Computed values

- V2PtS4Se2 (space group P3m1): rVV10 atomic volume 19.7 Å³/atom
- SnCdS₂ (space group Pm, no. 6), constrained to the SnGeS₂ lattice: optB88-vdW calculated band gap Eg 0.34 eV
- Li2IrIn (space group F-43m): HSE06 atomic volume 15.3 Å³/atom; vs measured: Li2IrIn (Fm-3m): volume = 17.01 Å³/atom (diffraction)
- PbP2Te4 (space group R-3m): LAK (remark: doubtful) electron effective mass 0.16 m_0
- Sn₂Ge₄SiC (space group Fmm2, no. 42), +2.4% uniaxial deformation along [001], cell otherwise fixed: GFN1-xTB (tight binding) (remark: without LO-TO splitting) ω_max(Γ) 488 cm^-1
- CaYCuSi (space group F4̄3m, no. 216): PBEsol bulk elastic modulus 67 GPa
- MgScIrPb (space group F-43m): PBEsol lowest q = 0 optical phonon frequency ν_opt (minus sign if imaginary) 99.87 cm^-1
- TiNb₂CoIr₂Al₆ (space group Cmmm, no. 65): SevenNet-l3i5 (machine-learned potential) (remark: doubtful: it relaxed to a cell whose proportions differ from the given one's by over 8%) atomic volume 14.9 Å³/atom
- LiBaAlBi2 (space group I-4m2): r²SCAN unit-cell parameter a 4.500 Å, c-axis lattice parameter 14.75 Å, calculated density 6.552 g/cm3, average nearest-neighbor distance 3.021 Å
- Y₂Ag₂TeSSe₂ (space group Cm, no. 8): MACE-MPA-0 (machine-learned potential) formation enthalpy -1.19 eV per atom
- Hf₅ZrO₃ (space group P31m, no. 157): r²SCAN (remark: without LO-TO splitting) ω_max(Γ) 416 cm^-1
- Sr₂PI (space group P3̄m1, no. 164): HSE06 calculated band gap Eg 2.20 eV